Simulation summary

We ran r²SCAN on CaRh<sub>2</sub>P<sub>2</sub> [#139] (same cell size and shape as BaRh<sub>2</sub>P<sub>2</sub>) and found that its average DOS within approximately ±0.2 eV of the Fermi level is 0.603 states/eV per atom, its Drude plasma energy ħω_p averaged over directions is 4.195 eV, its bare in-plane plasma frequency ω<sub>p</sub>,ab is 4.231 eV, its Drude ħω_p (c-axis component) is 4.121 eV, its direction-averaged resistivity scaling figure of merit (ρ<sub>0λ</sub>) is 14.72 10⁻¹⁶ Ω m² and its bulk resistivity × MFP, basal plane is 13.95 10⁻¹⁶ Ω m².
When zinc-blende ZnSe [#216] (ε<sub>biax</sub> = +1% in the (111) plane) is calculated with PBE, the calculated smallest direct gap is 0.993 eV. Measurements on unstrained ZnSe (F-43m) find a band gap of 2.58 eV (298 K, direct).
We ran LDA+U on 1T-lithium titanium disulfide [#164] and found that its average DOS within approximately ±0.2 eV of the Fermi level is 0.464 states/eV per atom and its mean Fermi speed is 4.115 10⁵ m/s.
When InAlP2 [P-4m2] is calculated with GLLB-SC, the calculated smallest direct gap is 2.532 eV. Measurements on Al0.5In0.5P (alloy, F-43m) find a smallest direct gap of 2.69 eV (film, 5 K).
We ran LDA on Al<sub>3</sub>NP<sub>2</sub> [#156] and found that its E<sub>form</sub> is -0.67 eV per atom.
When HgBe<sub>2</sub>S<sub>3</sub> [#156] is calculated with WC, the orientationally averaged effective hole mass (harmonic average) is 0.522 m₀.
We ran r²SCAN on CaF2-type PtGa<sub>2</sub> and found that its E<sub>form</sub> is -0.63 eV per atom.
When half-Heusler yttrium platinum antimonide is calculated with LDA, the calculated smallest direct gap is 0.433 eV. Experiment gives it a band gap of 0.16 eV (high-temperature resistivity).
We ran LDA on scheelite-type SrMoO4 [I41/a] and found that its E<sub>form</sub> is -2.92 eV per atom. Experiment gives it a formation enthalpy of -1561.1 kJ/mol (298 K).
We ran PW91 on SrGaSiH [#156] and found that its calculated energy gap is 0.42 eV.
When Lu<sub>2</sub>ZrB<sub>6</sub> [#166] is calculated with PET-OMAD-S (machine-learned potential), the Voigt–Reuss–Hill shear modulus is 164.7 GPa, the VRH Young's modulus is 375.8 GPa, the highest Γ-point phonon frequency of the simulation cell is 736.3 cm-1, the ΔE<sub>mix</sub> vs. P6/mmm LuB<sub>2</sub> and P6/mmm ZrB<sub>2</sub> is 4.535 meV atom⁻¹, the VRH Poisson's ratio is 0.141 and the polycrystalline longitudinal elastic wave velocity v<sub>l</sub> is 6.637 km s⁻¹.
When BAlP<sub>2</sub> [#115] is calculated with PET-MAD-S 1.6 (machine-learned potential), the mean phonon thermal conductivity κ<sub>ph</sub> at a temperature of 300 K is 107.1 W/m-K, the lattice thermal conductivity κ<sub>⊥</sub> (normal to c) at room temperature is 113.9 W/m-K, the κ<sub>L</sub> along the c axis at room temperature is 93.33 W/m-K and the isotropic average of the lattice thermal conductivity tensor at room temperature in the absence of isotopic disorder is 108.8 W/m-K.
When NaN3 [R-3m] is calculated with WC, the orientationally averaged effective hole mass (harmonic average) is 2.259 m₀.
When Zr<sub>2</sub>NbCN<sub>2</sub> [#107] is calculated with PBEsol, the average volume per atom is 11.6 Å^3/atom.
We ran PW91 on D022 vanadium trialuminide and found that its average volume per atom is 14.8 Å^3/atom.
We ran WC on ceria (cerium(IV) oxide) (ε<sub>biax</sub> = -0.75% in the (001) plane) (remark: doubtful) and found that its effective mass of electrons is 3.20 m₀.
We ran PBEsol on D022 titanium trialuminide [#139] (9 GPa) and found that its volumetric strain is -6.768 %.
We ran PBEsol on Mg<sub>3</sub>ZnO<sub>4</sub> [#123] (ε<sub>biax</sub> = -2.4% in the (001) plane) and found that its lattice parameter along the a axis is 2.921 Å, its c-axis length is 8.610 Å, its ρ is 4.574 g/cc, its average nearest-neighbour interatomic distance is 2.065 Å, its shortest O nearest-neighbour distance is 2.065 Å and its distance from O to its farthest first-shell neighbor is 2.179 Å.
When L21 YPd<sub>2</sub>In is calculated with PBEsol, the E<sub>form</sub> is -0.83 eV per atom.
When HfSnS<sub>4</sub> [#82] is calculated with HSE06@PBE, the calculated energy gap is 2.52 eV.
We ran LDA on In<sub>2</sub>GaP<sub>2</sub>As [#119] (remark: doubtful: it includes the strain energy of another functional's geometry) and found that its E<sub>form</sub> is -0.24 eV per atom.
We ran PET-OMat-S (machine-learned potential) on AlB2-type zirconium boride (-2.4% (11-20) biaxial strain, out-of-plane dimension fixed) and found that its lowest Γ-point phonon frequency excluding acoustic modes (imaginary reported as negative) is 473.2 cm-1.
When Zr<sub>2</sub>HfN<sub>3</sub> [#164] (same cell size and shape as Zr<sub>2</sub>TiN<sub>3</sub>) is calculated with r²SCAN, the average DOS within approximately ±0.2 eV of the Fermi level is 0.279 states/eV per atom, the Drude plasma energy ħω_p averaged over directions is 8.737 eV, the bare in-plane plasma frequency ω<sub>p</sub>,ab is 8.868 eV, the Drude ħω_p (c-axis component) is 8.470 eV, the direction-averaged resistivity scaling figure of merit (ρ<sub>0λ</sub>) is 6.986 10⁻¹⁶ Ω m² and the bulk resistivity × MFP, basal plane is 6.680 10⁻¹⁶ Ω m².
We ran CHGNet 0.3.0 (machine-learned potential) on hcp Y [P63/mmc] (remark: without LO-TO splitting) and found that its top zone-centre optical mode is 111 cm-1.
When NaCl-type barium sulphide is calculated with PBEsol, the effective mass of electrons is 0.42 m₀.
We ran PBEsol on Ga<sub>2</sub>AlN<sub>3</sub> [#156] and found that its polycrystalline transverse sound velocity is 4.583 km s⁻¹ and its Debye characteristic temperature from elastic data is 680.1 K.
When rock-salt zirconium mononitride (ε<sub>biax</sub> = -3% in the (001) plane) is calculated with r²SCAN, the lowest Γ-point phonon frequency excluding acoustic modes (imaginary reported as negative) is 452.5 cm-1, the ρ<sub>ab</sub> (phonon-limited, 300 K) is 10.93 uOhm cm, the c-axis ρ<sub>e</sub>-ph at room temperature is 18.33 uOhm cm, the electron-phonon mass enhancement parameter λ is 0.848 and the mean free path l<sub>e</sub> of conduction electrons at room temperature is 5.417 nm. Measurements on unstrained ZrN (Fm-3m) find an electron–phonon coupling constant of 0.6266 (by McMillan's formula). Measurements on unstrained ZrN (cubic (A1), Fm-3m) find a resistivity of 13.6 μΩ cm. Measurements on unstrained ZrN (fcc, Fm-3m) find a resistivity of 21 μΩ cm.
We ran revTPSS on InAl<sub>2</sub>P<sub>2</sub>N [#156] (remark: doubtful: so small a gap may close between the k-points) and found that its calculated energy gap is 0.06 eV.
When palladium diantimonide [#205] is calculated with PET-OMAD-S (machine-learned potential) (remark: without LO-TO splitting), the top zone-centre optical mode is 193 cm-1.
We ran LDA on antifluorite disodium telluride (uniaxial [001] strain of -3%) and found that its calculated smallest direct gap is 1.925 eV.
When SnSi<sub>7</sub> [#156] is calculated with LDA, the average DOS within approximately ±0.2 eV of the Fermi level is 0.105 states/eV per atom.
We ran PET-OMAD-S (machine-learned potential) on HgCdS<sub>2</sub> [#160] and found that its Voigt–Reuss–Hill shear modulus is 15.47 GPa, its VRH Young's modulus is 42.71 GPa, its c<sub>11</sub> is 86.36 GPa, its c<sub>12</sub> is 49.65 GPa, its c<sub>13</sub> is 43.29 GPa and its c<sub>33</sub> is 90.42 GPa.